Calculated properties

Lu2MoO6 in I-42m by TM => mean atomic volume 13.6 A^3/atom
Ca4Ir2InGaN2 in I4/mmm by r²SCAN => mean atomic volume 19.4 A^3/atom
Cd5Se3Te2 in R3m, uniaxial strain ∥ [0001]: -0.75% by r²SCAN => mean atomic volume 31.2 A^3/atom
BaSrPdAg in F-43m by MS2 => mean atomic volume 29.2 A^3/atom
Ag4SnBi in F-43m by PET-MAD-S 1.6 (machine-learned potential) => mean atomic volume 21.2 A^3/atom
Ca5Bi2O2 in P4/mmm by WC => mean atomic volume 23.7 A^3/atom
YbNi4Cd in F-43m, under biaxial strain of -2% in the (111) plane by SevenNet-0 (machine-learned potential) => mean atomic volume 13.7 A^3/atom
rocksalt hafnium nitride in Fm-3m by r²SCAN => mean atomic volume 11.6 A^3/atom [experiment: volume 11.53 Å³/atom (diffraction)]
tellurium trioxide in P6_322 by SG4 => mean atomic volume 11.1 A^3/atom [experiment: TeO3 (R-3c): volume 11.27 Å³/atom (diffraction)]
Zn5S2SeTe2 in R3m, uniaxial strain ∥ [1-100]: +1% by r²SCAN => mean atomic volume 23.8 A^3/atom
MgAg2Al2 in C2/m, under biaxial strain of +1.2% in the (001) plane by PBEsol => mean atomic volume 17.3 A^3/atom
Rb2TeCl6 in I4/m by vdW-DF3-opt1 => mean atomic volume 28.5 A^3/atom [experiment: Rb2TeCl6 (Fm-3m): volume 29.77 Å³/atom (diffraction)]